## Sb2Se2Te [R3m]
rVV10 results
volume: 30.1 Å^3/atom
experiment: volume = 28.79 Å³/atom (diffraction)

## Pt2Cu2Mn [R-3m]
mBEEF results
remark: not the ground state
electronic DOS in a window of about ±0.2 eV centered on the Fermi energy: 0.592 states/eV per atom
spin polarization ratio near the Fermi energy: -24.72 %
highest spin magnetic moment among all atomic sites: 3.809 μB

## potassium tetrahydridozincate (K2ZnH4) [#139]
SevenNet-0 (machine-learned potential) results
VRH shear modulus G: 15.11 GPa
aggregate Young's modulus Y (VRH): 38.04 GPa
elastic tensor component C11: 49.09 GPa
elastic tensor component C12: 13.63 GPa
elastic tensor component C13: 20.96 GPa
elastic tensor component C33: 30.50 GPa

## intermetallic Mn4FePtPd4 [#99]
PBEsol+SOC results
remark: not the ground state
magnetic moment: 2.06 Bohr magnetons per atom

## Pb2Bi2S5 (lead bismuth sulfide) [#164]
r2SCAN-L results
electronic DOS in a window of about ±0.4 eV centered on the Fermi energy: 0.450 states/eV per atom

## BePbSn2As4 [I-4]
PET-MAD-S 1.6 (machine-learned potential) results
lowest Γ-point phonon frequency excluding acoustic modes (imaginary reported as negative): 43.86 cm⁻¹

## C4O2S4 [#14], pressurized to 1 GPa
HSE06+D3 results
lattice parameter along the a axis: 3.854 angstrom
length of lattice vector b: 10.66 angstrom
c lattice constant: 8.124 angstrom
calculated density: 2.122 g/cm^3
mean nearest-neighbour distance: 1.441 angstrom
minimum distance from O to its nearest neighbors: 1.210 angstrom
experiment: C4O2S4 (P21/c): a = 3.932, b = 10.886, c = 8.3 Å (on the paper's own axes)

## LaMn2GeSi [I4mm], +0.5% biaxial strain in the (001) plane
DFT (PBEsol) results
volume: 17.0 Å^3/atom

## Na2AlH5 (sodium aluminum hydride) [#123], +3.6% biaxial strain in (110), no Poisson relaxation
DFT-LDA results
direction-averaged hole mass m_h (harmonic mean): 0.871 m_0
optical transition energy (median): 6.407 eV
elastic strain energy: 5.261 meV per atom
mean in-plane stress σ_∥ (positive = tensile): 2.407 GPa

## ReTe2Cl12 [#2], uniaxial strain ∥ [001]: -2.4%
rev-vdW-DF2 results
highest spin magnetic moment among all atomic sites: 2.187 μB
elastic strain energy: 1.515 meV per atom
uniaxial stress (+ tensile, − compressive): -0.618 GPa

## intermetallic Sc2TiCu [#123], uniaxial strain ∥ [001]: -1%
PET-MAD-S 1.6 (machine-learned potential) results
elastic strain energy: 0.364 meV per atom
uniaxial stress (+ tensile, − compressive): -0.595 GPa

## Ti5Ir [Cmmm]
r2SCAN+D3(BJ)-ATM results
volume: 15.8 Å^3/atom